## AlMoNSi in P6_3mc
HSE06 results
calculated bandgap: 0.00 eV

## ordered Hf2Ge0.5Si0.5 in I422
HSE06 results
calculated bandgap: 0.00 eV

## baddeleyite-type NbNO in P21/c
LDA results
calculated bandgap: 1.60 eV
expt.: NbNO (P21/c): band gap 2.1 eV (film)

## Sr5Al in R32, on the lattice of Sr5Mg
HSE06 results
calculated bandgap: 0.00 eV

## ordered InP0.6As0.4 in Cm, at 2 GPa
B3LYP results
calculated bandgap: 1.34 eV
expt.: InP0.6As0.4 (alloy, F-43m): band gap 0.93 eV (film, 4 K, photoluminescence)

## Cd2Mg2SeTe5Zn2 in C2
RS-DDH results
calculated bandgap: 2.12 eV

## CHf3N3Ru in Pm-3m
LDA results
calculated bandgap: 0.00 eV

## cadmium thioaluminate (CdAl2S4) in R-3m
HSE06+D3(BJ) results
calculated bandgap: 2.40 eV
expt.: CdAl2S4 (tetragonal, I-4): band gap 4.2 eV (approximate)

## cesium potassium cobalt selenide (Cs2KCo3Se6) in C2/m, +1.2% biaxial strain in the (100) plane
AM05 results
calculated bandgap: 0.45 eV

## AlInNi2Pt2Ti2 in P-4m2, +0.5% uniaxial strain along [001]
rev-vdW-DF2 results
calculated bandgap: 0.00 eV

## GeSi5 in Imm2, at 4 GPa
PBEsol results
calculated bandgap: 0.37 eV

## Rb2AcYTe4 in P2/m
TPSSh results
calculated bandgap: 2.20 eV

## SrRuTeO6 in P312, -2.4% uniaxial strain along [0001], other dimensions held
mBJ results
calculated bandgap: 1.40 eV

## niobium molybdenum silicide (NbMo2Si6) in C222, -1% biaxial strain in the (001) plane
r²SCAN results
calculated bandgap: 0.00 eV

## Zn2Pb2SeS3 in Pm
r²SCAN results
calculated bandgap: 1.98 eV

## Cd7S4Se3 in R3m
AK13 results
calculated bandgap: 2.22 eV

## As2CaMg2O8 in P-3
PBEsol results
calculated bandgap: 3.65 eV

## AgCuMgSe4Si in I-4
HSE06 results
calculated bandgap: 1.85 eV

## barium cadmium tin telluride (BaCdSn2Te4) in P2/m, on the lattice of BaSrSn2Te4
r²SCAN results
calculated bandgap: 0.00 eV

## molybdenum gold selenide (MoAuSe4) in P2/m
HSE03 results
calculated bandgap: 0.00 eV

## cesium strontium manganese bromide (Cs2SrMnBr6) in Fm-3m
r2SCAN+rVV10 results
calculated bandgap: 3.38 eV

## intermetallic Ti3NbRu4 in Pmmm
HSE06 results
calculated bandgap: 0.00 eV

## Ca3Se2Te in P-3m1
N12 results
calculated bandgap: 1.35 eV

## Hf2Ti2C in P-3m1
MGGAC results
calculated bandgap: 0.00 eV

## Na2ThCl6 in P-31m
DD-RSH-CAM results
calculated bandgap: 8.48 eV

## skippenite (Bi2Se2Te) in R-3m
r2SCAN+rVV10 results
calculated bandgap: 0.97 eV
expt.: Bi2Se2Te (alloy, R-3m): band gap 0.25 eV (ARPES at 10-80 K)

## intermetallic Ca2PdIn in P4/mmm
HSEsol results
calculated bandgap: 0.00 eV

## palladium tin fluoride (PdSnF6) in R-3, -0.75% biaxial strain in the (0001) plane
rSCAN results
calculated bandgap: 0.00 eV

## ordered Mg0.5Cd0.5S in R3m, +0.5% uniaxial strain along [0001]
TASK results
calculated bandgap: 3.55 eV

## Pb5SiC2 in R3m
SG4 results
calculated bandgap: 0.00 eV

## AgBiGe in P3m1
HSE03+SOC results
calculated bandgap: 0.00 eV

## Al2As3Ga5P4 in R3m
MS2 results
calculated bandgap: 1.59 eV